Computed values

Formula	Space group	System	Functional	Remark	Magnetic moment per atom [Bohr magnetons per atom]	measured
Ag3 La1 Mn2	P6/mmm	-	r2SCAN meta-GGA	-	1.3	-
spinel HgCr2S4	-	ε_[001] = +1.5%, uniaxial	r2SCAN meta-GGA	-	0.9	unstrained HgCr2S4 (Fd-3m): saturation moment per atom = 0.8571 μB (2 K, SQUID magnetometry)
Co1 Cu1 Ni2	P2/m	-	r2SCAN meta-GGA	-	0.8	-
K3 Mn1 Na1 O4	C2/c	-	PBE+U	-	0.0	-
Co3 Ge1 Nb2	P63/mmc	-	DFT (PBE)	-	0.0	-
Al1 Co1 O6 Y2	P-6m2	-	DFT (PBEsol)	not the ground state	0.2	-
CoAg	P3m1	-1% biaxial strain in the (0001) plane	DFT-LDA	-	0.8	-
Fe2 O14 P4 Sr1	P-1	-	DFT (PBEsol)	not the ground state	0.5	-